- β-TaNO (001) (space group P2<sub>1</sub>/c), film 10.2 angstroms in thickness: PBE0@PBE calculated minimum direct band gap 3.803 eV; vs observed: bulk TaNO (P21/c): smallest direct gap 2.67 eV (powder, optical)
- WMoSSe<sub>3</sub> (space group Pmn2<sub>1</sub>): LDA calculated minimum direct band gap 1.077 eV